Within LDA (VWN), Bi₂Mg₂NaK (space group P4mm) (remark: doubtful: the gap is so narrow that the bands may be crossed or inverted) is found to have a calculated direct gap E_g,dir of 0.138 eV.

Within HSE06, cubic YbCsCl₃ is found to have a calculated direct gap E_g,dir of 3.003 eV.

Within evGW0@r2SCAN, HfSSe (space group P3m1) is found to have a calculated direct gap E_g,dir of 2.195 eV.

Zr₂N₂Se (space group P6₃/mmc) was studied in HSE06, where its calculated direct gap E_g,dir equals 2.479 eV.

tripotassium phosphide (space group P6₃/mmc) (under biaxial strain of +2.4% in the (0001) plane) was studied in LDA (remark: doubtful: the gap is so narrow that the bands may be crossed or inverted), where its calculated direct gap E_g,dir equals 0.142 eV.

AlSc₅N₆ (space group Cmmm) was studied in mTASK, where its calculated direct gap E_g,dir equals 1.220 eV.

MgCaS₂ (space group R-3m) was studied in HSE06, where its calculated direct gap E_g,dir equals 4.681 eV.

Within r2SCAN0, B20 RuGe (space group P213) (-1% uniaxial strain along [001]) (remark: doubtful) is found to have a calculated direct gap E_g,dir of 1.427 eV. As measured, unstrained RuGe (B20 cubic, P213) has a band gap of 0.15 eV (ceramic, electrical resistivity).

Within GW (G₀W₀@PBEsol), cubic BAs (space group F-43m) (+2% uniaxial strain along [001], other dimensions held) is found to have a calculated direct gap E_g,dir of 3.973 eV. Experimentally, unstrained BAs (F-43m) has a smallest direct gap of 4.12 eV (298 K, ellipsometry).

WSnSrO₆ (space group P312) was studied in LDA, where its calculated direct gap E_g,dir equals 2.638 eV.

Bi₂SrO₆ (space group P-31m) (at 9 GPa) was studied in HSE06, where its calculated direct gap E_g,dir equals 3.137 eV.

AlGaCu₂Se₄ (space group I-42m) was studied in HSE06, where its calculated direct gap E_g,dir equals 1.370 eV and its hole effective mass (harmonic mean over directions) equals 0.345 m₀.